{"formula": "GdAgGe (gadolinium silver germanide)", "sg": "#189", "xc": "BLYP", "spin moment of Gd [μB]": 6.92}
{"formula": "CsCl-type RhGd", "xc": "r²SCAN+D4", "spin moment of Gd [μB]": 7.08, "spin moment of Rh [μB]": 0.34}
{"formula": "intermetallic GdPd", "sg": "#63", "xc": "GGA-PBEsol", "spin moment of Gd [μB]": 6.97}
{"formula": "K₃GdF₆ (potassium gadolinium fluoride)", "sg": "#14", "xc": "GGA-PBE", "spin moment of Gd [μB]": 6.78}
{"formula": "Ba3Gd2P4S16", "sg": "Pbcn", "xc": "r²SCAN", "spin moment of Gd [μB]": 6.97}
{"formula": "B1 GdAs", "xc": "r²SCAN+D4", "spin moment of Gd [μB]": 7.03}
{"formula": "GdB6", "sg": "Pm-3m", "xc": "r²SCAN+rVV10", "spin moment of Gd [μB]": 6.97, "observed": "ordered moment = 6.9 μB (for Gd, neutron diffraction)"}
{"formula": "GdNi", "sg": "Cmcm", "xc": "PBE0", "spin moment of Gd [μB]": 7.17, "spin moment of Ni [μB]": 0.19, "observed": "ordered moment = 0.11 μB (orthorhombic CrB type, for Ni, 25 K, Ni L2)"}
{"formula": "Ba2GdInTe5", "sg": "Cmc21", "xc": "HSEsol", "spin moment of Gd [μB]": 7.04}
{"formula": "GdPdBi", "sg": "F-43m", "xc": "GGA-PBEsol", "spin moment of Gd [μB]": 6.95}
{"formula": "GGG (Ga₅Gd₃O₁₂)", "xc": "r²SCAN", "spin moment of Gd [μB]": 6.88}